monoclinic Hf2Ni6Pt in C2/m, (010) facet, NSP calculation
functional: r2SCAN
γ_surf: 2.32 J/m^2

Zr3Al2N in P4132, (211) surface
functional: r2SCAN
γ_surf: 1.91 J/m^2

KTaSBr4 in C2
functional: HSE06+D3
net spin moment: 0.00 μB/atom

Ti2FeRu4RhB2 in P4/mbm, (311) surface
functional: r2SCAN
γ_surf: 2.78 J/m^2

Ba8Sb4H2O in I4/mmm, (112) surface
functional: r2SCAN+rVV10
γ_surf: 0.60 J/m^2

SrY2O4 in Pnma
functional: an estimate of Ce³⁺'s light (PBEsol ΔSCF and a learned potential's force constants)
Ce(III) luminescence Stokes shift (est.): 0.27 eV
estimated spectral width of each of the two luminescence bands of trivalent cerium at 300 K: 222 meV

cubic Sc12Ni6Al in Im-3
functional: r2SCAN+rVV10
average volume per atom: 18.9 Å3/atom

Y12Si5S28 in P3
functional: r2SCAN
average volume per atom: 21.2 Å3/atom

orthorhombic InSbSe in Pbam
functional: r2SCAN+rVV10
donor level depth E_C − E_D (hydrogenic model): 11.3 meV
donor Bohr radius: 48.3 angstrom
total (electronic + ionic) dielectric constant ε_0 for screening of a point charge: 13.2

monoclinic Fe3CoGa in Cm
functional: r2SCAN+rVV10
shear modulus of elasticity: 82 GPa
Young's modulus: 211 GPa

monoclinic Ag2HgSiTeSe3 in Cm, (010) facet
functional: the study of adsorption in HSE06+D4 (starting from r2SCAN+rVV10's structures)
CO adsorption energy (HSE06+D4): -0.53 eV

beta-FeP4 in C2/c, interstitial Al
functional: the study of a defect (r2SCAN, against HSE06's band edges)
E_f(defect) at E_F = (E_V + E_C)/2 for the most favorable chemical potentials: 4.35 eV
energy to form the interstitial from its elemental reservoir at a mid-gap Fermi level: 3.09 eV

Ga4Sb2O9 in Pbam
functional: r2SCAN
crystal density: 5.77 g/cc
ΔE vs. competing phases: -2 meV atom⁻¹
cohesive energy of the solid: 4.66 eV atom⁻¹

HgGaSbTe in Pmn21
functional: the study of doping limits (r2SCAN+rVV10, against HSE06's band edges)
E_pin(p-type) − E_VBM: -0.01 eV

rhombohedral HfZrCN in R3m
functional: r2SCAN
average volume per atom: 12.3 Å3/atom

tetragonal Sc2Ir5BeB2 in P4/mbm
functional: r2SCAN
crystal density: 14.16 g/cc
ΔE vs. competing phases: -51 meV atom⁻¹
cohesive energy of the solid: 6.87 eV atom⁻¹
D(E_F): 0.30 per eV per atom

La2Zr3O9 in C2/m, (001) surface
functional: r2SCAN+rVV10
remark: a learned potential puts a cut that couldn't be used 0.25 J/m² lower; the crystal distorts in a learned potential
electron affinity E_ea calculated with a semilocal XC functional: 2.85 eV
semilocal ionization energy: 6.72 eV

triclinic Cu8FeGa7O16 in P1
functional: HSEsol
remark: the magnetic order is undecided
maximum atomic magnetic moment μ_max: 3.75 μB
spontaneous magnetization: 0.16 T
energy of the lowest non-ferromagnetic order relative to the ferromagnetic state: 0.0 meV per magnetic atom

hexagonal Zr5Sb4 in P6_3/mcm
functional: PBEsol
shear modulus of elasticity: 57 GPa
Young's modulus: 148 GPa

Cu2ZnSiTe2Se2 in C2, (210) surface
functional: r2SCAN
γ_surf: 0.41 J/m^2

orthorhombic SrSc2Te4 in Pnma
functional: HSE06
theoretical smallest direct gap: 1.08 eV
theoretical E_g^SOC: 0.84 eV

orthorhombic Ca4Zr3O10 in Pbca
functional: r2SCAN
average volume per atom: 13.3 Å3/atom

orthorhombic LiSrN in Pnma
functional: r2SCAN
average volume per atom: 16.6 Å3/atom

Pb3ZnNb2O9 in Cm, neutral O vacancy
functional: r2SCAN
change in total cell magnetization due to one vacancy: 0.00 μB

tetragonal lithium calcium silicate (Li2CaSiO4) in I-42m
functional: HSE06
net spin moment: 0.00 μB/atom

GeAs in C2/m
functional: HSE06+D3
average volume per atom: 21.8 Å3/atom

orthorhombic indium monosulfide (InS) in Pnnm
functional: r2SCAN
average volume per atom: 24.9 Å3/atom
experiment: volume 23.29 Å³/atom (diffraction)

triclinic Y17Ir6AsO36 in P1, (001) facet
functional: r2SCAN
γ_surf: 1.14 J/m^2

tetragonal SrCu9Si4 in I4/mcm
functional: r2SCAN
ΔE_f: -0.24 eV atom⁻¹

tetragonal MgCdSi2P4 in I-4, Co_Si
functional: the study of a defect (r2SCAN, along one configuration coordinate)
FWHM of the defect emission band at 300 K: 0.27 eV
defect Huang-Rhys factor S: 6.0

trigonal MgAl2Si2 in P-3m1, (0001) facet
functional: r2SCAN
r²SCAN adsorption energy of F: -2.353 eV

monoclinic Cs4Na3CaAu8 in Pm
functional: r2SCAN
ΔE_f: -0.37 eV atom⁻¹